First-principles data

Mg3Cd3Zn2S8 (C2/m) (at 6 GPa) was studied in vdW-DF-cx, where its volume equals 17.2 Å³/atom.
Within DFT (PBE), RuPdSi4 (R-3m, no. 166) (+1% biaxial strain in the (0001) plane) is found to have a volume of 15.8 Å³/atom.
Within MACE-MPA-0+D3(BJ) (machine-learned potential), Y3NbO7 (Cmcm, no. 63) is found to have a volume of 13.2 Å³/atom.
Within DFT (PBEsol), PbGeSi (P3m1, no. 156) is found to have a volume of 27.0 Å³/atom.
Within MACE-MPA-0 (machine-learned potential), ordered WGe0.5Si1.5 (Amm2, no. 38) (-2% uniaxial strain along [100]) is found to have a volume of 13.7 Å³/atom.
Within DFT (PBEsol), ZrAl2Sn (Pmm2, no. 25) is found to have a volume of 19.7 Å³/atom.
Within DFT (PBE), GaN is found to have a volume of 11.9 Å³/atom. When it is measured, the volume is 11.52 Å³/atom (diffraction).
Within DFT (r2SCAN), AcI3 (P63/m) is found to have a volume of 43.2 Å³/atom.